RPBE gives an α-quartz SiO2(0001) slab (P3221, no. 154) (10.9 Å thick film) an ionization energy of 8.2 eV. As measured, SiO2 (amorphous) has an ionisation energy of 9.4 eV.
HSE06 gives a sheet of Al4TeSeSO (remark: doubtful) an ionization energy of 5.1 eV.
PBEsol predicts that a MgBi2TiO6(11-20) slab (R-3, no. 148) (8.5 Å thick film) has an ionization energy of 5.6 eV.
LDA predicts that a two-dimensional crystal of In3Ga3Se4S2 (remark: doubtful) has an ionization energy of 6.1 eV.
PBEsol predicts that an In5As4Sb(100) slab (I-4m2, no. 119) (6.6 Å thick film) has an ionization energy of 4.7 eV.
LDA gives a two-dimensional crystal of 3R-WS2 (2-layer stack) (remark: doubtful) an ionization energy of 5.3 eV. In the lab, WS2 (R3m) shows an ionisation energy of 5.74 eV (film, 1 layer).
LAK predicts that the (010) surface of TiGeO4 (Cmmm) (6.5 Å film) has an ionization energy of 8.3 eV.
WC predicts that an InGaO3(0001) slab (R-3, no. 148) (9.5 Å thick film) has an ionization energy of 6.3 eV.
PBEsol predicts that a Cd2ZnS2Se(100) slab (Imm2, no. 44) (4.1 Å thick film) has an ionization energy of 5.9 eV.
rev-vdW-DF2 predicts that a two-dimensional crystal of CdPb3O4 (P4mm, no. 99) (1-layer-thick film) has an ionization energy of 4.2 eV.
vdW-DF-C09 gives a wurtzite InN(10-10) slab (P63mc, no. 186) (12.3 Å thick film) an ionization energy of 5.1 eV.
PBEsol+D3 predicts that an InGaAlSb3(100) slab (Imm2, no. 44) (11.1 Å thick film) has an ionization energy of 4.5 eV.